Computed values

triclinic Cd4Hf3O12Sn (space group P-1, No. 2), +3% strain along [001], no Poisson relaxation by LDA => computed bandgap energy 1.9 eV
trigonal Al2GaP3 (space group P3m1, No. 156), +0.8% uniaxial strain parallel to [0001] by r²SCAN => E(ε) − E(0) 0.635 meV/atom, longitudinal stress in uniaxial tension (+) or compression (−) 1.297 GPa
HfTaNb2S8 (space group C2/m), +2% biaxial strain in the (100) plane by r2SCAN+D3(BJ) => volume per atom 21 Å3/atom
orthorhombic Ag7Al (space group Fmmm, No. 69), +3% [010]/[100] shear strain by r2SCAN+SOC => density of electronic states g(E) within roughly 0.2 eV on either side of the Fermi level 0.273 states/eV per atom, E(ε) − E(0) 2.416 meV/atom, shear stress σs 1.546 GPa
tetragonal GaO2SbSe (space group P4mm, No. 99), (001)-plane biaxial strain: -0.75% by PBEsol+D3(BJ) => volume per atom 16 Å3/atom
hexagonal AuCaSb (space group P63mc, No. 186), (10-10)-plane biaxial strain: +0.8% by r2SCAN-L => E(ε) − E(0) 0.700 meV/atom, direction-averaged in-plane stress σip (positive for tension) 0.579 GPa
Ta8Pb (space group I4/mmm) by HSE => volume per atom 19 Å3/atom
orthorhombic La3LuRu4Sn2 (space group Amm2, No. 38), constrained to the La3LuNi4Sn2 lattice by GGA-PBEsol => density of electronic states g(E) within roughly 0.2 eV on either side of the Fermi level 0.903 states/eV per atom
hexagonal CrIr3 (space group P63/mmc, No. 194), +1.5% uniaxial strain parallel to [0001] by GGA-PBEsol => average transverse strain -0.324 %
ZrAl3-type MnPd3, (100)-plane biaxial strain: -2% by GGA-PBEsol => magnetic moment 1.1 μB per atom
simple hexagonal silicon, starting from the Cmcm structure by OFR2 => volume per atom 15 Å3/atom; vs measured: Si (Fd-3m): volume 20.02 Å³/atom (diffraction)
orthorhombic BaNiPb2 (space group Cmcm, No. 63), -1% uniaxial strain parallel to [100] by r²SCAN => volume per atom 28 Å3/atom
cubic BaPdZn3 (space group Pm-3m, No. 221) by GGA-PBEsol => Poisson's ratio (Hill) 0.329, longitudinal wave velocity of the polycrystalline aggregate 3.838 km/s, S-wave velocity of the polycrystalline material 1.938 km/s, Debye temperature derived from elastic moduli 227.8 K
SrBiCuS2Se (space group Cmcm), on the lattice of SrYCuS2Se by GGA-PBEsol => electron effective mass m* 0.30 m_e
In5Ga3Sb8 (space group C2/m) by LDA (remark: doubtful: it includes the strain energy of another functional's geometry) => formation enthalpy 0.0 eV atom⁻¹
hexagonal C2SeSnTa4 (space group P-6m2, No. 187), +1.5% uniaxial strain parallel to [1-100] by r²SCAN => density of electronic states g(E) within roughly 0.2 eV on either side of the Fermi level 0.350 states/eV per atom, longitudinal stress in uniaxial tension (+) or compression (−) 2.377 GPa
monoclinic CaCu4MgSb4Sr2 (space group C2/m, No. 12), (001)-plane biaxial strain: -0.5% by GGA-PBEsol => volume per atom 23 Å3/atom
tetragonal lanthanum tantalate (space group I41/a, No. 88), at a pressure of 5 GPa by r²SCAN => lattice constant a 5.356 angstrom, cell parameter along the c axis 11.36 angstrom, calculated density 7.822 g cm⁻³, ⟨dNN⟩ 1.972 angstrom, shortest La–neighbor distance in the first coordination shell 2.469 angstrom, longest La bond length in the first coordination shell 2.473 angstrom
monoclinic Ni3PdPtZr (space group Cm, No. 8), Cm-ordered, unlike-pair fraction 42% by PET-OMat-S (machine-learned potential) => S-wave velocity of the polycrystalline material 2.652 km/s, Debye temperature derived from elastic moduli 367.6 K
Cs3RbOI2 (space group Immm) by HSE => calculated density 3.858 g cm⁻³, ⟨dNN⟩ 3.148 angstrom, lattice constant a 5.736 angstrom, unit-cell edge length b 5.908 angstrom, cell parameter along the c axis 19.15 angstrom, avg. NN distance at the I site (9 neighbors) 4.046 angstrom
rhombohedral C3Cr2Hf2 (space group R3m, No. 160) by AM05 (remark: doubtful: the average over energy may be far from the value at the Fermi level itself, and can even change the other way) => density of electronic states g(E) within roughly 0.2 eV on either side of the Fermi level 0.297 states/eV per atom
ZrTi2MoN4 (space group R3m) by PET-MAD-S 1.6 (machine-learned potential) (remark: without LO-TO splitting) => highest-frequency Γ mode without LO–TO splitting 567 cm^-1
RuCu3Al3 (space group R3m), -1% uniaxial strain along [11-20] by HISS => computed bandgap energy 0.0 eV
orthorhombic Ni5PtSi3 (space group Amm2, No. 38) by HSE (remark: doubtful: it includes the strain energy of another functional's geometry) => formation enthalpy -0.6 eV atom⁻¹